crystal  symmetry  system  functional  remark  result  experimental value
CrB-type vanadium monoboride  -  +2.4% biaxial strain in the (100) plane  PET-OMAD-S (machine-learned potential)  without LO-TO splitting  ω_max(Γ) 720 cm-1  -
tetragonal CuMo2  I4/mmm  -  HSE06  doubtful: it includes the strain energy of another functional's geometry  enthalpy of formation 0.38 eV/atom  -
monoclinic ordered NbS1.75Se0.25  Cm  -  rev-vdW-DF2  doubtful: it includes the strain energy of another functional's geometry  enthalpy of formation -1.17 eV/atom  -
hexagonal SnZnCa  P63mc  at 1 GPa  OFR2  -  V/N 22.5 Å³/atom  SnZnCa (P63mc) at ambient pressure: volume = 23.86 Å³/atom (diffraction)
tetragonal AlPtRhTi  I-4m2  -  PET-OMat-S (machine-learned potential)  -  minimum optical phonon frequency ω_min at the Γ point (imaginary modes negative) 86.76 cm-1  -
tetragonal AlNO4  I-4  -  MACE-MPA-0 (machine-learned potential)  -  V/N 11.3 Å³/atom  -
trigonal WNbGeC3  P3m1  -  PET-MAD-S 1.6 (machine-learned potential)  -  V/N 13.0 Å³/atom  -
orthorhombic ordered HgS0.75Te0.25  Amm2  -  HISS  -  V/N 27.6 Å³/atom  -
trigonal Pd2LuBaP2  P-3m1  -  PET-OMat-S (machine-learned potential)  -  enthalpy of formation -1.10 eV/atom  -
hexagonal Ga3PtMg3Ge2  P-62m  -  r2SCAN-L  -  D(E) averaged from about 0.2 eV below to about 0.2 eV above E_F 0.170 states/eV per atom  -
orthorhombic ScSrPO  Pmc21  -  MACE-MPA-0+D3(BJ) (machine-learned potential)  -  Hill shear modulus 15.68 GPa; VRH Young's modulus 43.56 GPa; Poisson's ratio (Voigt–Reuss–Hill average) 0.389; longitudinal wave speed c_L in a polycrystal 5.133 km s⁻¹; S-wave velocity of the polycrystalline material 2.188 km s⁻¹; Debye temperature from elastic constants 259.8 K  -
tetragonal Mo5W2Al  I4/mmm  -  HSE06  -  bulk elastic modulus 266 GPa  -
monoclinic La4PAsBiSb  P2/m  -  MACE-MPA-0 (machine-learned potential)  -  Hill shear modulus 33.81 GPa; VRH Young's modulus 84.16 GPa; Poisson's ratio (Voigt–Reuss–Hill average) 0.245; longitudinal wave speed c_L in a polycrystal 3.946 km s⁻¹; S-wave velocity of the polycrystalline material 2.294 km s⁻¹; Debye temperature from elastic constants 238.5 K  -
tetragonal SnAl2ZnN4  I-4  -  HSE06  -  conduction-band effective mass 0.24 mₑ  -
orthorhombic Ga3V2Ti  Cmmm  -  LDA  -  D(E) averaged from about 0.2 eV below to about 0.2 eV above E_F 0.511 states/eV per atom  -
tetragonal Mo2V5  I4/mmm  at 2.5 GPa  vdW-DF3-opt1  -  D(E) averaged from about 0.2 eV below to about 0.2 eV above E_F 1.157 states/eV per atom  -
orthorhombic GaIn2Ir3Hf3Mg3  Imm2  -  HSE06  -  mass density 11.97 g cm⁻³; average nearest-neighbor distance ⟨d_NN⟩ 2.761 Å; a-axis lattice constant 4.594 Å; b-axis length 13.77 Å; c-axis length 6.508 Å; average distance d_avg from In to the 8 nearest atoms 2.853 Å  -
tetragonal Ru2LaGeSi  I4mm  on the lattice of LaCo2GeSi  r2SCAN  -  ρλ figure of merit for c-axis transport 9.898 10⁻¹⁶ Ω m²  -
rhombohedral Sn3Pt3LaBa2  R32  -  WC  doubtful: it includes the strain energy of another functional's geometry  mixing enthalpy with respect to P-6m2 BaPtSn and P-6m2 LaPtSn 34.28 meV atom⁻¹  -
orthorhombic MgCaBaTe3  Cmcm  +3% biaxial strain in the (100) plane, other dimensions held  r2SCAN  without LO-TO splitting  ω_max(Γ) 273 cm-1  -
monoclinic Zn2CaPI3  Pm  -  r2SCAN  -  V/N 33.9 Å³/atom  -
FeAs2  Pnnm  at 4 GPa  HSE06  doubtful: the k-points may have missed a band edge, or a crossing of bands  calculated E_gap 1.28 eV  FeAs2 (marcasite/loellingite type, Pnnm) at ambient pressure: band gap = 0.22 eV (thermal gap, from slope Eg/2kT, intrinsic above 170 K, resistivity vs temperature)
Pb3Zn2Se2Te3  R3m  -  PBEsol  -  enthalpy of formation -0.28 eV/atom  -
trigonal FeBaSeO6  P312  on the lattice of BaFeTeO6  r2SCAN  doubtful: the run may have ended in a false, metastable or unconverged electronic or spin state  minimum optical phonon frequency ω_min at the Γ point (imaginary modes negative) -1371 cm-1  -